DFT results

When Ga₂SrS₄ (I422, No. 97) is calculated with HSE06+BSE, the refractive index at 589 nm including excitonic effects is 2.480.
When Al2BaO4 (P63) is measured, the refractive index is 1.683 (at 589 nm). We ran HSE06+BSE on Al₂BaO₄ (C2, No. 5) and found that its refractive index at 589 nm including excitonic effects is 1.803.
We ran HSE06+BSE on SrMg5O6 (C2/m) and found that its refractive index at 589 nm including excitonic effects is 1.929.
We ran HSE06+BSE on rhombohedral AlBiO₃ and found that its refractive index at 589 nm including excitonic effects is 2.548.
When MgCaF₄ (I4₁md, No. 109) is calculated with HSE06+BSE, the refractive index at 589 nm including excitonic effects is 1.458.
Experimentally, Mg2GeO4 (Fd-3m) has a refractive index of 1.769 (powder, at 589 nm, grain immersion in white light). We ran HSE06+BSE on Mg₂GeO₄ (Cmc2₁, No. 36) and found that its refractive index at 589 nm including excitonic effects is 1.895.
Measurements on Lu2O3 (C, Ia-3) find a refractive index of 1.927 (at 589 nm). We ran HSE06+BSE on A-type Lu₂O₃ and found that its refractive index at 589 nm including excitonic effects is 2.126.
Experiment gives TiMgO3 (geikielite (hexagonal), R-3) a refractive index of 2.19 (mean index). We ran HSE06+BSE on orthorhombic perovskite TiMgO₃ and found that its refractive index at 589 nm including excitonic effects is 2.459.
When Al₄PbBaS₈ (P422, No. 89) is calculated with HSE06+BSE, the refractive index at 589 nm including excitonic effects is 2.513.
As measured, SnO2 (P42/mnm) has a refractive index of 1.997 (at 589 nm). When rutile SnO2 (P42/mnm) is calculated with G0W0+BSE, the refractive index at 589 nm including excitonic effects is 2.051.
We ran HSE06+BSE on Y₂Ba₂O₅ (C2/m, No. 12) and found that its refractive index at 589 nm including excitonic effects is 2.109.
We ran HSE06+BSE on SrAl2S4 (I422) and found that its refractive index at 589 nm including excitonic effects is 2.346.
When Sc2Ge2O7 (C2/m) is measured, the refractive index is 1.847. We ran HSE06+BSE on Sc₂Ge₂O₇ (P2₁/c, No. 14) and found that its refractive index at 589 nm including excitonic effects is 1.962.
We ran G0W0+BSE on ZnMgSi₂N₄ (I-4, No. 82) and found that its refractive index at 589 nm including excitonic effects is 2.242.
When Mg2HfO4 (C2/m) is calculated with HSE06+BSE, the refractive index at 589 nm including excitonic effects is 1.911.
Measurements on Zn2GeO4 (R-3) find a refractive index of 1.769 (at 589 nm, middle principal value). We ran G0W0+BSE on cubic spinel Zn₂GeO₄ (Fd-3m, No. 227) and found that its refractive index at 589 nm including excitonic effects is 1.953.